- Ga3Al2P2As3 (space group Imm2), (100) surface, 8.0 Å film: PBEsol+D3(BJ) calculated smallest direct gap 1.172 eV
- Heusler TiCo2Sn (space group Fm-3m): PBEsol volume 13.5 Å³ per atom [experiment: volume = 13.91 Å³/atom (diffraction)]
- Cr₂TiS₄(001) surface (space group C2/m), 15.8 Å film: PBEsol net magnetic moment 0.54 μB per atom
- In2Sc2Se3Te3 (space group Imm2): PBE (remark: doubtful: it includes the strain energy of another functional's geometry) formation energy -0.76 eV per atom
- Co₃Cu (space group I4/mmm): PBEsol density of states within about 0.2 eV of the Fermi level 1.292 states/eV per atom, mean Fermi velocity 2.406 10⁵ m/s, spin polarisation near the Fermi level -75.61 %, largest spin moment on one atom 1.651 μB
- Hf2Zr3N5 (space group Immm): PET-OMat-S (machine-learned potential) formation energy -1.82 eV per atom
- HgZnSe₂ (space group P3m1): HSE06 calculated band gap 0.67 eV
- Mo₄Se₃Te₅ (space group Cm), arsenic-for-tellurium substitution (site 3 of 5), 20% As: r2SCAN calculated gap between filled and empty levels 0.000 eV
- FeB-type MnB (space group Pnma): PBE density of states within about 0.2 eV of the Fermi level 0.516 states/eV per atom, spin polarisation near the Fermi level 28.92 %, largest spin moment on one atom 1.895 μB
- Mg₃ZnGe₄O₁₂ (space group C2): MACE-MPA-0 (machine-learned potential) volume 11.4 Å³ per atom
- Ga₃AsSb₂(112̄0) surface (space group P3m1), 8.5 Å film: PBEsol surface energy 0.55 J/m²
- Ga2PAs (space group P3m1), (11-20) surface, 5.9 Å film: LDA ionization potential 5.58 eV